First-principles data

[vdW-DF-cx] TaVW2 in P4/mmm: formation energy = -0.05 eV/atom
[revPBE] TiMoCu2 in Pmmm: formation energy = 0.09 eV/atom
[PBEsol] CaRh2Ge2 in I4/mmm: formation energy = -0.83 eV/atom
[r2SCAN] ordered In0.25Sc0.25Al0.5N in R-3m (remark: doubtful: it includes the strain energy of another functional's geometry): formation energy = -1.17 eV/atom
[PET-MAD-S 1.6 (machine-learned potential)] ScAlP2 in P3m1: formation energy = -0.88 eV/atom
[MACE-MPA-0 (machine-learned potential)] In2GaN3 in P-3m1: formation energy = 0.19 eV/atom
[PET-OMAD-S (machine-learned potential)] ZrTa2B6 in R-3m: formation energy = -0.86 eV/atom
[PBE] TiTaC2 in P4/mmm: formation energy = -0.88 eV/atom
[r2SCAN] BaAlGe in P-6m2: formation energy = -0.57 eV/atom
[PBE] ordered Ta0.5Nb0.5Mo in Fm-3m: formation energy = -0.15 eV/atom
[PET-OMat-S (machine-learned potential)] SbGaP2 in R3m: formation energy = 0.00 eV/atom
[vdW-DF2] wulfenite (PbMoO4): formation energy = -2.19 eV/atom; vs lab value: formation enthalpy -1.817 eV/atom (wulfenite, 298.15 K)
[PBE] AuCuIn2 in P-3m1: formation energy = -0.13 eV/atom
[r2SCAN] NaTlO2 in R-3m (remark: doubtful: it includes the strain energy of another functional's geometry): formation energy = -1.22 eV/atom
[MS2] cubic Nb3Sn: formation energy = -0.28 eV/atom; vs lab value: NbSn0.3333 (alloy, Pm-3n): formation enthalpy -21.59 kJ/mol (298 K, Knudsen effusion mass spectrometry at high temperature)
[PET-OMat-S (machine-learned potential)] HfZr3Al2C2 in P3m1: formation energy = -0.71 eV/atom
[PBEsol+D3(BJ)] CaZn5 in P6/mmm: formation energy = -0.23 eV/atom; vs lab value: formation enthalpy -138.1 kJ/mol (ξ)
[PBE] VNbCN in P3m1: formation energy = -0.74 eV/atom
[r2SCAN] Ta2VB6 in R-3m: formation energy = -0.68 eV/atom
[PBEsol] D019 Ti3Sn in P63/mmc: formation energy = -0.36 eV/atom
[r2SCAN] YScAl2N4 in R-3m (remark: doubtful: it includes the strain energy of another functional's geometry): formation energy = -1.61 eV/atom
[MACE-MPA-0 (machine-learned potential)] C15 TaV2 in Fd-3m: formation energy = -0.13 eV/atom
[MACE-MPA-0 (machine-learned potential)] TiMoAlC in P6_3mc: formation energy = -0.52 eV/atom
[PBEsol] WMoC in I-4m2: formation energy = -0.10 eV/atom